Computed values

According to PET-OMat-S (machine-learned potential), α-Si3N4 has a mean atomic volume of 10.7 A^3/atom. When it is measured, the volume is 10.49 Å³/atom (diffraction).
According to PBE, Y2MnFeO6 (yttrium manganese iron oxide) (P4/mmm, no. 123) has a mean atomic volume of 10.9 A^3/atom.
At the PBE+D3(BJ) level, CuInBr4 (copper indium bromide) (C2/m, no. 12) (under 2 GPa) (remark: doubtful) shows a directionally averaged hole effective mass (harmonic mean) of 1.652 m0.
According to vdW-DF, RbKGeF6 (P3m1) has a mean atomic volume of 16.3 A^3/atom.
According to revPBE, W5MoN6 (tungsten molybdenum nitride) (P-6m2, no. 187) (ε_biax = +1% in the (0001) plane) has a calculated band gap Eg of 0.00 eV.
At the PBE0 level, YYbAl2O6 (yttrium ytterbium aluminum oxide) (P-3m1, no. 164) (+3.6% shear deformation between [1-100] and [0001]) (remark: 4f levels left out) shows a calculated direct gap Eg,dir of 6.459 eV.
At the optB88-vdW level, TiNbN2 (titanium niobium nitride) (P-6m2, no. 187) shows a DOS within ~0.2 eV of EF of 0.657 states/eV per atom and a Fermi velocity averaged over the Fermi surface of 2.260 10⁵ m/s.
According to rev-vdW-DF2, PtPdTe4 (P21/c) has an average Te-site bond length (3 nearest neighbors) of 2.743 Å.